Calculated properties

hybrid DFT (HSE06) gives α-spodumene (AlLiO6Si2) a bulk modulus of 144 GPa. In experiments on it, the bulk modulus is 138.3 GPa (low-pressure clinopyroxene C2/c, single crystal, single-crystal X-ray diffraction compression).
PBE0 gives AsClHg3S4 (space group P6_3mc) (using the r²SCAN-relaxed structure) a computed band gap of 3.0 eV. As measured, it has an optical gap of 2.41 eV (taken as an indirect gap, at room temperature, from a Tauc plot of absorption, on a single crystal).
revPBE predicts that PbCuAsS3 (space group Pmn21) has a computed band gap of 0.8 eV. Measurements on PbCuAsS3 (Pmn21) find a band gap of 1.33 eV (295 K).
DFT (LDA) predicts that CoP (space group Pnma) has a lattice constant a of 4.963 Å, a lattice constant b of 3.213 Å and a lattice constant c of 5.426 Å. Experimentally, it has a = 5.08, b = 3.28, c = 5.59 Å (powder X-ray diffraction, on the paper's own axes).
vdW-DF-cx predicts that fluorite-type SrCl2 (space group Fm-3m) has an energy of formation of -2.7 eV/atom. When it is measured, the formation enthalpy is -828.4 kJ/mol (298 K).
B3LYP predicts that Pt3Ta (space group P2_1/m) has a lattice constant a of 4.961 Å, a lattice constant b of 5.632 Å, a lattice constant c of 9.444 Å and a cell angle β of 100.76 degrees.
r²SCAN-L gives C16 NiZr2 (space group I4/mcm) a spin moment of Ni of 0.00 μB.
G0W0@r²SCAN gives Sr-åkermanite (MgO7Si2Sr2) (using the r²SCAN-relaxed structure) a computed band gap of 7.7 eV. Measurements on it find an optical gap of 7.29 eV (powder, 10 K, host exciton peak in synchrotron VUV excitation spectrum).